Crystal; Space group; System; Theory; Remark; Result; measured
Ni9Y2Mg; R3m; ε_biax = +0.75% in the (10-10) plane; DFT-PBEsol; -; V/N 13 Å^3/atom; -
PbCdSeTe; P4/nmm; at 3 GPa; DFT-r2SCAN; -; "E_onset (α = 10 μm⁻¹) 1.485 eV; 193 nm refractive index 1.356; extinction coefficient at 193 nm 1.744"; -
Ir2MoHg; P4/mmm; -; LAK; -; "density of electronic states g(E) within roughly 0.2 eV on either side of the Fermi level 0.498 states/eV per atom; mean carrier speed at the Fermi energy 6.630 10⁵ m/s"; -
ordered Cs0.5K0.5Te0.5Se0.5; P3m1; same cell size and shape as CsRbTeSe; PBEsol+D3(BJ); -; electron effective mass m* 0.35 m0; -
wolframite-type magnesium tungstate; P2/c; ε_biax = +0.5% in the (001) plane; DFT (LDA); -; calculated min. direct gap 3.453 eV; unstrained MgWO4 (wolframite, P2/c): band gap = 4.06 eV (direct, optical absorption)
Al5Fe; P-62m; AFM stacking of FM (0001) layers; DFT-PBEsol; -; "density of electronic states g(E) within roughly 0.4 eV on either side of the Fermi level 0.493 states/eV per atom; maximum site-projected spin moment 0.000 Bohr magnetons; ΔE relative to the FM-initialized calculation -0.11 meV per Fe atom"; -
Co2Pt2Ni7; C2/m; -; DFT-PBEsol; -; net spin moment 0.8 μ_B/atom; -
fluorite-type SiO2; Fm-3m; -; DFT-r2SCAN; -; formation enthalpy -1.7 eV atom⁻¹; SiO2 (P3221): formation enthalpy = -910.6 kJ/mol (298.15 K, CODATA key value)
Cu2Al5Ru; P-6m2; -; PET-OMat-S (machine-learned potential); -; lowest ω_opt(Γ) (< 0 if imaginary) 22.88 cm-1; -
AlIrMnNb; F-43m; -; DFT-HSE06; -; lowest ω_opt(Γ) (< 0 if imaginary) 207.4 cm-1; -
NiEuGe3; I4mm; -; DFT-PBEsol; doubtful: the average over energy may be far from the value at the Fermi level itself, and can even change the other way; "density of electronic states g(E) within roughly 0.2 eV on either side of the Fermi level 0.664 states/eV per atom; DOS spin polarization near EF 50.42 %"; -
TaPt2S2Se4; P3m1; -; MS-B86bl; -; density of electronic states g(E) within roughly 0.2 eV on either side of the Fermi level 0.252 states/eV per atom; -
ordered TaPdAl0.5In0.5; P-4m2; -; PBEsol+DMFT; -; "max. long-lived d moment (PM state) 0.026 Bohr magnetons; maximum instantaneous local moment of a d shell 0.868 Bohr magnetons"; -
ZnSnPb2Te4; Pm; -; DFT-HSE06; -; V/N 39 Å^3/atom; -
InCu2AgNi2; P3m1; -; DFT-PBEsol; -; V/N 13 Å^3/atom; -
SnIn2Fe6Sb; P-6m2; -; DFT-r2SCAN; -; V/N 17 Å^3/atom; -
Nb3Se4; P6_3/m; -; PET-OMat-S (machine-learned potential); -; formation enthalpy -0.9 eV atom⁻¹; -
L21 SnCuNi2; -; -; SOGGA11; -; calculated bandgap energy 0.0 eV; -
Ti4SiC2N3; R3m; -; DFT (LDA); -; density of electronic states g(E) within roughly 0.2 eV on either side of the Fermi level 0.378 states/eV per atom; -
Ta8Hg; I4/mmm; -; PET-OMAD-S (machine-learned potential); -; compression modulus 183 GPa; -
L10 AuCu; P4/mmm; -3% biaxial strain in the (100) plane; rev-vdW-DF2; doubtful; E_strained − E_unstrained 7.888 meV/atom; -
Mg2SrP2; I4/mmm; same cell size and shape as BaMg2P2; DFT-PBEsol; -; hole effective mass (harmonic mean over directions) 0.489 m0; -
BiLi2TlCl6; R-3; at 0.5 GPa; DFT-PBEsol; -; electron effective mass m* 0.72 m0; -
AuLaO3; Ama2; -; TM; -; V/N 15 Å^3/atom; AuLaO3 (Pbcm): volume = 15.02 Å³/atom (diffraction)
PbC2O4; C2/c; +1.6% biaxial strain in the (010) plane; sX-LDA; -; calculated bandgap energy 4.2 eV; -
In4Ag5Ni; C2/m; -; DFT-r2SCAN; -; compression modulus 76 GPa; -
NbSi3C4; R3m; -; SevenNet-l3i5 (machine-learned potential); -; formation enthalpy -0.1 eV atom⁻¹; -
PdGeTe3; C2/m; -; r2SCAN+rVV10; doubtful: the gap is so narrow that the bands may be inverted; electron effective mass m* 0.25 m0; -
Fe3Ni2; P-3m1; -; mBEEF; -; "density of electronic states g(E) within roughly 0.2 eV on either side of the Fermi level 0.640 states/eV per atom; DOS spin polarization near EF -57.48 %; maximum site-projected spin moment 3.083 Bohr magnetons"; Fe0.6Ni0.4 (alloy, Fm-3m): ordered moment = 2.44 μB (polycrystal, for Fe, 298 K, disordered, neutron scattering)
Ag2Y3La; P4/mmm; -; SevenNet-l3i5 (machine-learned potential); -; V/N 28 Å^3/atom; -
CoLaBa2O6; Fm-3m; biaxially strained by +2% in the (001) plane, cell otherwise fixed; vdW-DF2; -; calculated bandgap energy 0.0 eV; -
Sn3ZrS7Se; R3m; -; DFT-r2SCAN; -; electron effective mass m* 0.43 m0; -